Simulation summary

ZrSnSe$_2$S$_2$ [P-4], +0.8% biaxial strain in the (110) plane
functional: SevenNet-0 (machine-learned potential)
strain energy per atom: 0.215 meV atom⁻¹
direction-averaged in-plane stress σ$_{ip}$ (positive for tension): 0.136 GPa

Ta$_2$TiSi$_3$C$_6$ [P3m1], +3% biaxial strain in the (11-20) plane, other dimensions held
functional: GGA-PBEsol
strain energy per atom: 30.99 meV atom⁻¹
direction-averaged in-plane stress σ$_{ip}$ (positive for tension): 13.06 GPa

Sn3Ge3Se5Te [P3m1]
functional: MACE-MPA-0 (machine-learned potential)
compression modulus: 26 GPa

wurtzstannite copper cadmium germanium sulfide
functional: N12
computed minimum direct energy gap: 0.785 eV
lab value: band gap = 2.05 eV (orthorhombic)

Pd$_3$Pt$_2$Ni$_3$ [R3m], spins ferromagnetic
functional: GGA-PBEsol
V/N: 13.3 Å³/atom

germanium disulfide [I-42d], -1.5% uniaxial strain along [001]
functional: PET-OMat-S (machine-learned potential)
V/N: 25.6 Å³/atom
lab value: unstrained GeS2 (I-42d): volume = 22.88 Å³/atom (diffraction)

CuAgAl$_2$S$_2$Te$_2$ [P1], P1 order with 67% unlike pairs
functional: r²SCAN
cell parameter a: 5.806 Å
lattice parameter b: 5.846 Å
c lattice constant: 6.868 Å
D$_{calc}$: 4.727 g/cm^3
mean distance to the closest neighbouring atom: 2.402 Å

LaIrH$_6$ [R-3m], on the lattice of LaCrH6
functional: PET-OMat-S (machine-learned potential)
compression modulus: 58 GPa

Mg$_2$Al [C2/c]
functional: revTPSS
V/N: 20.1 Å³/atom

Au$_3$GaTe$_4$ [I-42m]
functional: r2SCAN+D3(BJ)-ATM
E$_f$: -0.11 eV atom⁻¹

MgVN$_2$ [P6$_3$/mmc], on the lattice of MgMoN2
functional: OFR2
magnetic moment per atom: 0.22 μB/atom

RbZn$_2$I$_5$ [C2]
functional: HSE
computed minimum direct energy gap: 4.060 eV
m$_h$* (harmonic average over directions): 1.058 m0

BaZnS$_2$O$_8$ [P-3]
functional: HSE
V/N: 13.7 Å³/atom

Ca$_2$ScAgS$_4$ [P2/m], -1.2% uniaxial strain along [100]
functional: r²SCAN
V/N: 21.0 Å³/atom

Pb2NbIrO6 [Fm-3m], on the lattice of Ba2NbIrO6
functional: HSE
computed VBM–CBM gap: 2.12 eV

MgScAu4Zn2 [R-3m], R-3m order with 100% unlike pairs
functional: v2-sregTM
average DOS within approximately ±0.4 eV of the Fermi level: 0.362 states/eV per atom

MgSnBr$_6$ [R-3]
functional: r²SCAN
compression modulus: 26 GPa

6H-silicon carbide [P6$_3$mc], +5.4% shear strain between [11-20] and [1-100]
functional: PET-OMAD-S (machine-learned potential)
strain energy per atom: 16.63 meV atom⁻¹
shearing stress: 9.569 GPa

Mg$_5$Ag$_6$In [Immm]
functional: PET-MAD-S 1.6 (machine-learned potential)
minimum optical phonon frequency ω$_{min}$ at the Γ point (imaginary modes negative): 32.50 cm⁻¹

ScAgZrSe$_4$ [Imma]
functional: PET-OMat-S (machine-learned potential)
remark: without LO-TO splitting
highest Γ-point phonon frequency: 267 cm⁻¹

InAl$_4$P$_2$As$_3$ [I-4m2]
functional: LDA
compression modulus: 77 GPa

NbMo$_3$S$_7$Se [P3m1]
functional: r2SCAN+D3(BJ)
computed VBM–CBM gap: 0.00 eV

Sr$_3$PSb [Pmmn]
functional: WC
median optical transition energy: 2.928 eV

LiAl$_2$IO$_6$ [R3]
functional: HSE
E$_f$: -1.92 eV atom⁻¹